VTaO5 [P2/m, monoclinic], +1% isotropic strain within the (001) plane by HSEsol -> calculated band gap 1.97 eV
zinc-blende indium bismuthide by AM05 -> calculated band gap 0.00 eV
NbTiCN [P4/mmm, tetragonal] by LDA -> calculated band gap 0.00 eV
Ni3Co4W [P-4m2, tetragonal] by GGA-PBEsol -> calculated band gap 0.00 eV
Mg2STe [P3m1, trigonal], +2% isotropic strain within the (0001) plane by RPBE -> calculated band gap 1.81 eV
ZnCdSSe [P-6m2, hexagonal] by HSE03 -> calculated band gap 1.96 eV; vs expt.: Cd0.5Zn0.5S0.5Se0.5 (wurtzite, P63mc): band gap 2.43 eV (film, 300 K, optical transmission)
Nb2CO [R-3m, rhombohedral], uniaxial strain ∥ [1-100]: -1% by GGA-PBE -> calculated band gap 0.00 eV
ZnBaSbF [P4/nmm, tetragonal] by GGA-PBE -> calculated band gap 0.00 eV